First-principles data

O3-NaRhO2 by GGA-PBEsol (remark: without LO-TO splitting) -> top optical phonon 516 cm⁻¹
NaCl-type TlBr, -1.2% [001] uniaxial strain by GGA-PBEsol (remark: without LO-TO splitting) -> top optical phonon 67 cm⁻¹ [experimental value: unstrained TlBr (Pm-3m): zone-centre TO phonon 43 cm⁻¹ (infrared reflectivity oscillator fit)]
ZrO2 (space group P42/nmc) by r²SCAN (remark: without LO-TO splitting) -> top optical phonon 650 cm⁻¹ [experimental value: highest zone-centre phonon 648 cm⁻¹ (tetragonal, powder, Raman spectroscopy)]
TaNb2AsO10 (space group Pm, no. 6) by MACE-MPA-0 (machine-learned potential) (remark: without LO-TO splitting) -> top optical phonon 849 cm⁻¹
potassium magnesium arsenide (KMgAs) (space group P4/nmm, no. 129), ε_biax = -1.5% in the (100) plane by PET-OMAD-S (machine-learned potential) (remark: without LO-TO splitting) -> top optical phonon 296 cm⁻¹
Hg4S2SeTe (space group R3m, no. 160) by Stillinger-Weber (force field) (remark: without LO-TO splitting) -> top optical phonon 336 cm⁻¹
Ge2N2O (space group Cmc21) by GGA-PBEsol (remark: without LO-TO splitting) -> top optical phonon 882 cm⁻¹
lead mercury sulfide (PbHg4S5) (space group Imm2, no. 44) by PET-OMat-S (machine-learned potential) (remark: without LO-TO splitting) -> top optical phonon 248 cm⁻¹
WMoS2Se2 (space group P-6m2, no. 187) by optB88-vdW (remark: without LO-TO splitting) -> top optical phonon 438 cm⁻¹
CaYPS (space group P4/mmm, no. 123) by GGA-PBEsol (remark: without LO-TO splitting) -> top optical phonon 294 cm⁻¹
MgEu (space group Pm-3m), -2% uniaxial strain along [001] by GGA-PBE (remark: without LO-TO splitting) -> top optical phonon 181 cm⁻¹
4H-ZnS (space group P63mc, no. 186), ε_biax = -1.6% in the (0001) plane by Stillinger-Weber (force field) (remark: without LO-TO splitting) -> top optical phonon 481 cm⁻¹ [experimental value: unstrained ZnS (F-43m): highest zone-centre phonon 277.5 cm⁻¹ (16 K, Raman scattering)]